At the PBE level, Ba3HfNb2O9 [P4/mmm] shows a density of states within about 0.4 eV of the Fermi level of 0.175 states/eV per atom.
According to PET-OMat-S (machine-learned potential), rock-salt ZnTe [Fm-3m] has a volume of 24.2 Å³ per atom. Measurements on ZnTe (F-43m) find a volume of 28.22 Å³/atom (diffraction).